[HSE06 hybrid DFT] TlBiCo2Cl8 in R-3: calculated least direct gap = 4.00 eV, calculated band gap with spin-orbit coupling = 3.37 eV
[r2SCAN+U] β-copper(II) pyrophosphate in C2/m: calculated least direct gap = 2.57 eV
[HSE06 hybrid DFT] Rb2ThBr4F2 in C2/m: calculated least direct gap = 5.33 eV, calculated band gap with spin-orbit coupling = 5.08 eV, calculated least direct gap with spin-orbit coupling = 5.29 eV
[HSE06 hybrid DFT] lutetium(III) hydroxide in R-3: calculated least direct gap = 6.66 eV, calculated band gap with spin-orbit coupling = 6.56 eV, calculated least direct gap with spin-orbit coupling = 6.62 eV
[HSE06 hybrid DFT] Hf(SeO4)2 in P-3m1: calculated least direct gap = 5.90 eV, calculated band gap with spin-orbit coupling = 5.89 eV, calculated least direct gap with spin-orbit coupling = 5.89 eV
[HSE06 hybrid DFT] LiPbInCl6 in P-31c: calculated least direct gap = 4.25 eV, calculated band gap with spin-orbit coupling = 3.78 eV, calculated least direct gap with spin-orbit coupling = 3.80 eV
[HSE06 hybrid DFT] La2HgOsO8 in C2/m: calculated least direct gap = 2.09 eV, calculated band gap with spin-orbit coupling = 1.85 eV, calculated least direct gap with spin-orbit coupling = 2.00 eV
[r2SCAN+U] RbCo2F6 in C2/m: calculated least direct gap = 0.16 eV
[r2SCAN meta-GGA] Zr2RuPtBi2 in I-42d: calculated least direct gap = 0.88 eV, calculated band gap with spin-orbit coupling = 0.80 eV
[HSE06 hybrid DFT] RbAg2SbS4 in I-42m: calculated least direct gap = 2.19 eV, calculated band gap with spin-orbit coupling = 1.36 eV, calculated least direct gap with spin-orbit coupling = 2.19 eV
[r2SCAN+rVV10] tantalum oxide dichloride in C2/m: calculated least direct gap = 1.22 eV, calculated band gap with spin-orbit coupling = 1.11 eV
[HSE06 hybrid DFT] AgCuNiF6 in P-31c: calculated least direct gap = 1.18 eV
[HSE06 hybrid DFT] C14H6S4 in C2/c: calculated least direct gap = 2.89 eV, calculated band gap with spin-orbit coupling = 2.84 eV
[r2SCAN+rVV10] Fr2ErAgBr6 in Fm-3m (remark: 4f levels left out): calculated least direct gap = 4.25 eV, calculated band gap with spin-orbit coupling = 3.61 eV, calculated least direct gap with spin-orbit coupling = 4.17 eV
[HSE06 hybrid DFT] C6H10N3O6PZn in P-1: calculated least direct gap = 6.01 eV, calculated band gap with spin-orbit coupling = 6.00 eV
[r2SCAN meta-GGA] CaInAlS4 in Cmcm: calculated least direct gap = 1.92 eV
[r2SCAN meta-GGA] PbMnPuO6 in P-31c: calculated least direct gap = 0.85 eV, calculated band gap with spin-orbit coupling = 0.79 eV
[HSE06 hybrid DFT] C14H20Cl4N2O4U in P-1: calculated least direct gap = 4.02 eV, calculated band gap with spin-orbit coupling = 3.75 eV, calculated least direct gap with spin-orbit coupling = 3.75 eV
[r2SCAN meta-GGA] BaAg2GaF8 in P-1: calculated least direct gap = 0.36 eV
[HSE06 hybrid DFT] Cs2SbF5 in Cmcm: calculated least direct gap = 6.23 eV, calculated band gap with spin-orbit coupling = 6.14 eV, calculated least direct gap with spin-orbit coupling = 6.21 eV
[HSE06 hybrid DFT] CdSn2S3 in Imm2: calculated least direct gap = 1.38 eV, calculated band gap with spin-orbit coupling = 0.85 eV, calculated least direct gap with spin-orbit coupling = 1.34 eV
[HSE06 hybrid DFT] Rb3CrH6 in Fm-3m: calculated least direct gap = 4.85 eV
[HSE06 hybrid DFT] LiScGe2O6 in P21/c: calculated least direct gap = 5.70 eV, calculated band gap with spin-orbit coupling = 5.70 eV
[r2SCAN+rVV10] C14H14O3 in P-1: calculated least direct gap = 2.73 eV
[HSE06 hybrid DFT] RbNiUSe3 in Cmcm: calculated least direct gap = 1.62 eV
[HSE06 hybrid DFT] TlGaTe2 in I4/mcm: calculated least direct gap = 0.90 eV, calculated band gap with spin-orbit coupling = 0.70 eV, calculated least direct gap with spin-orbit coupling = 0.70 eV; vs experiment: band gap = 0.84 eV (thermal gap from electrical transport)
[r2SCAN+U+rVV10] K2NaFeCl6 in Fm-3m: calculated least direct gap = 2.28 eV
[HSE06 hybrid DFT] C7H12O2 in P21: calculated least direct gap = 6.69 eV, calculated band gap with spin-orbit coupling = 6.69 eV
[HSE06 hybrid DFT] BaAg2SiTeSe3 in Cm: calculated least direct gap = 1.54 eV, calculated band gap with spin-orbit coupling = 1.18 eV, calculated least direct gap with spin-orbit coupling = 1.53 eV
[HSE06 hybrid DFT] ZrIBr in P21/m: calculated least direct gap = 0.71 eV, calculated band gap with spin-orbit coupling = 0.60 eV, calculated least direct gap with spin-orbit coupling = 0.72 eV
[HSE06 hybrid DFT] CdNpBr6 in C2/m: calculated least direct gap = 2.88 eV
[r2SCAN+rVV10] Ra3P2S8 in P-3m1: calculated least direct gap = 2.40 eV, calculated band gap with spin-orbit coupling = 2.40 eV